BaHfPd2Sb2 (P-3m1, no. 164) by HSE06 hybrid DFT => density of states within about 0.2 eV of the Fermi energy 0.229 states/eV per atom
NiPd2CuSn4 (C2/m, no. 12) by DFT (PBEsol) => density of states within about 0.2 eV of the Fermi energy 0.461 states/eV per atom, Voigt–Reuss–Hill shear modulus 37.04 GPa, Hill-averaged Young's modulus 100.4 GPa, ν_VRH 0.355, longitudinal wave velocity of the polycrystalline aggregate 4.276 km s⁻¹, transverse elastic wave velocity in the polycrystal 2.024 km s⁻¹
Cu3AgIn5 (I-4m2, no. 119), +1.5% [001]/[100] shear strain by BEEF-vdW => density of states within about 0.2 eV of the Fermi energy 0.324 states/eV per atom
Ba2PtCu (R3m, no. 160), -1.5% biaxial strain parallel to (0001) by HISS => density of states within about 0.2 eV of the Fermi energy 0.757 states/eV per atom, mean Fermi velocity ⟨v_F⟩ 3.854 10⁵ m/s, strain energy per atom 4.266 meV/atom, average in-plane stress (tensile positive) -1.185 GPa
Sb2AsBi (I-42d) by r2SCAN meta-GGA (remark: doubtful) => density of states within about 0.2 eV of the Fermi energy 0.576 states/eV per atom
MoCr3Al2C2 (P3m1), -0.5% biaxial strain in the (10-10) plane by HSEsol => density of states within about 0.2 eV of the Fermi energy 0.327 states/eV per atom, strain energy per atom 0.859 meV/atom, average in-plane stress (tensile positive) -2.455 GPa
Zr4C3P (R-3m, no. 166) by DFT (PBEsol) => density of states within about 0.2 eV of the Fermi energy 0.172 states/eV per atom, Voigt–Reuss–Hill shear modulus 145.9 GPa, Hill-averaged Young's modulus 354.2 GPa, c11 389.3 GPa, c12 107.1 GPa, c13 123.9 GPa
Pt2NiSi3 (R3m, no. 160) by optB86b-vdW => density of states within about 0.2 eV of the Fermi energy 0.391 states/eV per atom
Li3NiH6 (C2/m, no. 12), lattice parameters set to Li3RhH6 values by r2SCAN meta-GGA => density of states within about 0.2 eV of the Fermi energy 0.260 states/eV per atom
Sr2FeZnO6 (Fm-3m, no. 225), at p = 3 GPa by SCAN => density of states within about 0.2 eV of the Fermi energy 0.415 states/eV per atom, spin polarisation in the vicinity of the Fermi level -94.30 %, highest spin magnetic moment among all atomic sites 2.372 μ_B
Sc2Y2GaAs5 (R-3m, no. 166) by HLE17 => density of states within about 0.2 eV of the Fermi energy 0.222 states/eV per atom
PdRuSi2 (P4mm, no. 99) by r2SCAN meta-GGA => density of states within about 0.2 eV of the Fermi energy 0.521 states/eV per atom, mean Fermi velocity ⟨v_F⟩ 2.610 10⁵ m/s
V3Mo4 (I4/mmm, no. 139) by DFT (PBEsol) => density of states within about 0.2 eV of the Fermi energy 0.604 states/eV per atom
Ti2NbVSi4 (Pmmm, no. 47), -4.5% equibiaxial strain in (010), other strain components zero by DFT (PBEsol) => density of states within about 0.2 eV of the Fermi energy 0.468 states/eV per atom, strain energy per atom 91.44 meV/atom, average in-plane stress (tensile positive) -25.70 GPa
HfZrI4Cl2 (C2, no. 5) by r2SCAN+D3(BJ) (remark: doubtful) => density of states within about 0.2 eV of the Fermi energy 0.312 states/eV per atom
Zr2PdSi2 (C2/m, no. 12) by DFT (PBEsol) => density of states within about 0.2 eV of the Fermi energy 0.445 states/eV per atom
HfTiCoIn (P4mm, no. 99) by PBEsol+SOC => density of states within about 0.2 eV of the Fermi energy 1.243 states/eV per atom, highest spin magnetic moment among all atomic sites 0.386 μ_B, largest orbital moment magnitude on any atom 0.024 μ_B
BaCa2NP (P4/mmm, no. 123), lattice parameters set to SrCa2NP values by r2SCAN meta-GGA => density of states within about 0.2 eV of the Fermi energy 0.093 states/eV per atom
Hf3ZrFe4 (P4/mmm, no. 123), +2.25% [110]/[001] shear strain by MS-PBEl => density of states within about 0.2 eV of the Fermi energy 0.181 states/eV per atom
Hf8Mo (I4/mmm, no. 139), lattice parameters set to Ta8Mo values by HSE06 hybrid DFT => density of states within about 0.2 eV of the Fermi energy 0.987 states/eV per atom
Ti4CoCu (P4/mmm), -0.5% biaxial strain in the (110) plane by DFT (PBEsol) => density of states within about 0.2 eV of the Fermi energy 0.651 states/eV per atom, spin polarisation in the vicinity of the Fermi level -1.01 %, highest spin magnetic moment among all atomic sites 0.345 μ_B, strain energy per atom 0.510 meV/atom, average in-plane stress (tensile positive) -1.040 GPa
YNi2Ga (P63/mmc) by HSE06 hybrid DFT => density of states within about 0.2 eV of the Fermi energy 0.408 states/eV per atom
AgNiO2 (C2/c, no. 15) by r2SCAN meta-GGA => density of states within about 0.2 eV of the Fermi energy 0.192 states/eV per atom, spin polarisation in the vicinity of the Fermi level 99.77 %, highest spin magnetic moment among all atomic sites 0.923 μ_B; vs expt.: AgNiO2 (2H delafossite, charge-ordered tripled cell, P6322): ordered moment 1.552 μB (for Ni, 4 K, neutron powder diffraction)
Hf3VC3N (Cm), on the lattice of Ti3VC3N by HSE06 hybrid DFT => density of states within about 0.2 eV of the Fermi energy 0.144 states/eV per atom
CV2 (P-3m1, no. 164), [0001] axis strained uniaxially by -2.4% by rMS-RPBEl => density of states within about 0.2 eV of the Fermi energy 0.462 states/eV per atom, mean Fermi velocity ⟨v_F⟩ 2.339 10⁵ m/s
Ta5Cr2 (R-3m, no. 166), lattice parameters set to Ta5Mo2 values by DFT-LDA => density of states within about 0.2 eV of the Fermi energy 1.157 states/eV per atom
Ba2SrMnO6 (Fm-3m, no. 225) by r2SCAN meta-GGA => density of states within about 0.2 eV of the Fermi energy 0.929 states/eV per atom, spin polarisation in the vicinity of the Fermi level 99.53 %, highest spin magnetic moment among all atomic sites 2.284 μ_B
MnFeSe2F2 (Pm) by r2SCAN-L => density of states within about 0.2 eV of the Fermi energy 0.737 states/eV per atom, spin polarisation in the vicinity of the Fermi level -8.97 %, highest spin magnetic moment among all atomic sites 3.912 μ_B
NbMoC2 (P-6m2, no. 187) by HSEsol => density of states within about 0.2 eV of the Fermi energy 0.375 states/eV per atom, mean Fermi velocity ⟨v_F⟩ 4.579 10⁵ m/s, Voigt–Reuss–Hill shear modulus 185.4 GPa, Hill-averaged Young's modulus 473.1 GPa, c11 572.1 GPa, c12 258.5 GPa
TaNi6Si (P4/mmm), on the lattice of TaNi6Ga by LAK => density of states within about 0.2 eV of the Fermi energy 0.494 states/eV per atom
BaMg2Ge2 (I4/mmm, no. 139) by OFR2 => density of states within about 0.2 eV of the Fermi energy 0.291 states/eV per atom
Zr3W (Immm, no. 71) by r2SCAN meta-GGA => density of states within about 0.2 eV of the Fermi energy 0.969 states/eV per atom, mean Fermi velocity ⟨v_F⟩ 3.881 10⁵ m/s, Voigt–Reuss–Hill shear modulus 47.94 GPa, Hill-averaged Young's modulus 126.2 GPa, ν_VRH 0.316, longitudinal wave velocity of the polycrystalline aggregate 4.455 km s⁻¹